First-principles data

DFT-r2SCAN predicts that ScSi2 (scandium disilicide) (Cmcm) has an electron-phonon coupling strength λ of 0.441 and a mean free path of electrons at 300 K of 7.821 nm. DFT-r2SCAN gives BaAlP2O8 (P-3m1) a unit-cell edge length a of 5.069 angstrom, a unit-cell parameter c of 7.290 angstrom, a ρ_calc of 3.627 g/cm³ and a nearest-neighbor distance averaged over all atoms of 1.671 angstrom. DFT (LDA) predicts that K2InLiTeSe (I2_12_12_1) has a formation energy of -0.86 eV/atom. DFT-HSE06 gives PdAg2 (P-3m1) (keeping the PdZn2 lattice) a lowest zone-centre optic mode frequency (negative when imaginary) of 114.4 1/cm. DFT-PBEsol gives Ni8Sn (I4/mmm) an electronic DOS in a window of about ±0.2 eV centered on the Fermi energy of 1.443 states/eV per atom, a spin polarization near the Fermi level of -53.44 %, a modulus of rigidity (Hill average) of 83.61 GPa, an isotropic Young's modulus in the Voigt–Reuss–Hill (VRH) scheme of 221.4 GPa, a C11 of 346.3 GPa and a C12 of 111.0 GPa. LC-ωPBE gives NaLi2MoF6 (R-3) (remark: without LO-TO splitting) a top zone-centre optical mode of 535 1/cm. DFT-PBEsol gives Ti6ZnSn (Pm-3) a ρ(300 K) of 74.3 uOhm cm. AM05 predicts that RbIO3 (rubidium iodate) (R3m) (keeping the CsIO3 lattice) has a direction-averaged optical dielectric constant of 3.116, a n_∞ (orientational average) of 1.765 and a signed birefringence (n_ε − n_ω) of -0.129. In the lab, Sn2S3 (Pnma) shows a volume of 23.34 Å³/atom (diffraction). r2SCAN+rVV10 gives Sn2S3 (tin sesquisulfide) (C2/m) an average volume per atom of 23.2 A^3/atom. vdW-DF2 gives TaAs (tantalum arsenide) (I4_1md) (+4.5% [001]/[110] shear strain) a strain energy per atom of 8.213 meV/atom and a shear stress component of 3.165 GPa. HSE06+BSE gives HfZrO4 (P-421m) (on the lattice of HfTiO4) a binding energy of the first direct exciton of 0.508 eV and an index of refraction at 589 nm (excitons included) of 2.127. HISS gives CsBrCl2 (cesium dichlorobromide) (R-3m) an average volume per atom of 34.0 A^3/atom.